Computed values

formula  space group  case  measured  theory  result
TiNb2  P-3m1  -  -  r²SCAN+rVV10  magnetic moment 0.00 μ_B/atom
SnICl  Pnma  -  -  rev-vdW-DF2  mass per unit volume 4.97 g cm⁻³; E_hull (compound itself excluded from the hull) -7 meV per atom
YNiZnSi2  I-4m2  -  -  r²SCAN  magnetic moment 0.00 μ_B/atom
SbPo2Te2  R-3m  (01-12) surface  -  r²SCAN+rVV10  surface energy σ 0.28 J m-2
Mg15CoO16  R-3m  -  -  r²SCAN+U, quasi-harmonic to first order  r2SCAN+U mean linear CTE at 300 K 10.9 ppm/K; mean αL (r²SCAN+U, 300–1000 K) 13.1 ppm/K; average Grüneisen parameter at 300 K (r2SCAN+U) 1.60; product of volumetric thermal expansion coefficient and isothermal bulk modulus at 300 K (r2SCAN+U) 5.29 MPa/K
MgNiO2  P42/mmc  (001) surface  -  r²SCAN+U  surface energy σ 1.12 J m-2
TmMgGa  P-62m  -  volume 21.75 Å³/atom (diffraction)  r²SCAN  cell volume per atom 21.6 Å^3/atom
Rh2Sb  Fm-3m  -  -  r²SCAN  E_f -0.37 eV/atom